Computed values

compound & space group & system & method & computed smallest direct gap [eV] & lab value \\
\hline
ε-InSe & P-6m2 & - & PBE+D3(BJ) & 0.290 & band gap = 1.31 eV (4 K, near-band-edge photoluminescence peak) \\
wurtzite aluminum nitride & - & (101̄0) surface, 16.2 Å film & HSE06@PBE & 4.172 & bulk AlN (wurtzite, P63mc): band gap = 6.28 eV (300 K) \\
Mg2SnS3 & P-3m1 & - & DFT-PBEsol & 1.345 & - \\
zinc-blende gallium nitride & - & (110) surface, 9.5 Å film & PBE0@PBE & 3.526 & bulk GaN (zincblende, F-43m): band gap = 3.27 eV (direct) \\
SnSi₃CGe₃ & Cm & (010) surface, 3.8 Å film & DFT-PBE & 0.855 & - \\
Sn3GeSe8 & P-3m1 & sheet, 2 layers & r²SCAN+D3(BJ) & 0.646 & - \\
cesium dichloroiodide (CsICl₂) & R3̄m & (101̄0) surface, 3.6 Å film & DFT-PBEsol & 2.894 & - \\
Mg₄ZnO₅ & C2/m & - & DFT-PBEsol & 3.861 & - \\